DFT results

monoclinic BeHgS2 in Cm by N12 => mean electron mass 0.23 electron masses
orthorhombic Ca2Mn4PbGe3 in Amm2 by PET-OMat-S (machine-learned potential) => lowest optical phonon at the zone centre (negative if imaginary) 63.60 cm⁻¹
tetragonal NbRuCo2 in P4/mmm, shear strain of +3% between the [001] and [110] directions by DFT (LDA) => density of states within about 0.2 eV of the Fermi level 1.023 states/eV per atom, mean Fermi velocity 3.375 10⁵ m/s, energy relative to the unstrained cell 6.511 meV/atom, shear stress 5.704 GPa
monoclinic Al4Se3S in Cm by r²SCAN+D4 => hole mass (harmonic mean over directions) 0.580 m_e
Cu3AsTe4 in I-42m, +1% uniaxial strain along [100] by hybrid DFT (HSE06) => density of states within about 0.2 eV of the Fermi level 0.140 states/eV per atom
hexagonal Ni3Ge in P63/mmc, uniaxial [1-100] strain of +1.2% by DFT (r2SCAN) => mean transverse strain -0.358 %
scheelite ScVO4 by HSEsol => computed band gap 3.87 eV [experiment: ScVO4 (I41/amd): optical gap 3.49 eV (77 K, lowest band of the luminescence excitation spectrum)]
monoclinic CaOBr in C2/m by hybrid DFT (HSE06) => computed band gap 4.80 eV
Ca2Co3Pt in R-3m by DFT (PBEsol) => computed band gap 0.00 eV
tetragonal In4AlP5 in I-4 by evGW0@r²SCAN => computed band gap 1.90 eV [experiment: Al0.2In0.8P (P63mc): band gap 1.8 eV (nanostructure, 300 K, broad cathodoluminescence peak assigned to the shell)]
trigonal Be6Te5O in P31m by DFT (LDA) => mean electron mass 0.39 electron masses
tetragonal BSi2P in I-42d by TPSSh => computed smallest direct gap 0.844 eV